Q: What does revPBE+D3 give for P-phase sodium niobate (space group No. 57)?
A: The average volume per atom is 11.9 A^3/atom.
In the lab, it shows a volume of 11.92 Å³/atom (diffraction).